Simulation summary

* wurtzite GaP in P63mc, +0.75% biaxial strain in the (0001) plane: PET-OMAD-S (machine-learned potential) volume 20 Å³ per atom [measured: unstrained GaP (F-43m): volume = 20.24 Å³/atom (diffraction)]
* tungstic oxide (WO$_3$) in P4/nmm, tetragonal, -1% biaxial strain in the (001) plane: SevenNet-0 (machine-learned potential) volume 14 Å³ per atom [measured: unstrained WO3 (P4/nmm): volume = 13.83 Å³/atom (diffraction)]
* Al$_2$BN$_3$ in P3m1, trigonal: r²SCAN volume 9 Å³ per atom
* α-cristobalite germanium oxide: GGA-PBEsol volume 15 Å³ per atom [measured: GeO2 (P42/mnm): volume = 9.23 Å³/atom (diffraction)]
* La2PdCuSb4 in P-4m2, -3% biaxial strain in the (001) plane: PET-MAD-S 1.6 (machine-learned potential) volume 25 Å³ per atom
* NaCoZr2F11 in C2/m, +2% uniaxial strain along [010]: PET-OMat-S (machine-learned potential) volume 15 Å³ per atom [measured: unstrained NaCoZr2F11 (C2/m): volume = 13.98 Å³/atom (293 K, diffraction)]
* ordered Sr$_{0.5}$Ca$_{0.5}$RuO$_3$ in I$\bar{4}$2m, tetragonal: GGA-PBE volume 12 Å³ per atom
* lutetium manganese copper oxide (LuMn$_4$Cu$_3$O$_{12}$) in Im$\bar{3}$, cubic: PBE+U volume 10 Å³ per atom